Simulation summary

MoN (No. 156), Cd_{Mo} center, sublattice concentration 1/18; PBEsol; D(E) averaged from about 0.4 eV below to about 0.4 eV above E_F: 0.503 states/eV per atom
Rh3Sn7 (Im-3m), neutral Sn vacancy (4-fold site), 40-atom cell, Rh-rich; SevenNet-l3i5 (machine-learned potential); formation enthalpy: 0.3 eV
3R-MoS2; rev-vdW-DF2; directionally averaged hole effective mass (harmonic mean): 0.751 m_e; vs lab value: MoS2 (2H, P63/mmc): hole mass 0.8 m_e (in the basal plane, 20 K, ARPES)
BaPt2Zn2 (I4/mmm), (100) surface, 6.5 Å film; HSE06 (remark: doubtful: it includes the strain energy of another functional's geometry); surface energy σ: 0.9 J/m²
Mn2Fe3Pd3Ni2 (No. 99); SevenNet-0 (machine-learned potential) (remark: not the ground state; doubtful: it relaxed to a cell whose proportions differ from the given one's by over 8%); shear modulus (VRH average): 55.25 GPa; E_VRH: 145.8 GPa; C11: 281.3 GPa; C12: 63.25 GPa; C13: 81.82 GPa; C33: 203.0 GPa
In5As3S3 (Pm), Zn substituting for In (next to 4 As), 1 in 15; PBEsol; ΔE_sub: 0.5 eV
PdCr2Te4 (No. 141), neutral Pd_{Te} center, 28-atom cell, μ_i = μ_i(pure element); HSE06 (remark: doubtful: it includes the strain energy of another functional's geometry); formation enthalpy: 2.1 eV
Ge3N4 (P31c); PBEsol; ΔE_f: -0.2 eV atom⁻¹; vs lab value: Ge3N4 (phase not stated): formation enthalpy -67 kJ/mol (298 K)
LaY5Al4(110) slab (No. 123), 10.0 Å thick film; PBEsol; WF: 3.3 eV
Fe5Co2 (R-3m), (0001) surface, 11.3 Å film; r2SCAN; WF: 3.7 eV
SrPdSi3 (I4mm), (100) surface, 8.5 Å film; optPBE-vdW (remark: doubtful: it includes the strain energy of another functional's geometry); surface energy σ: 0.9 J/m²
MgZn2Se2Te (Cm); PBEsol; theoretical energy gap: 1.1 eV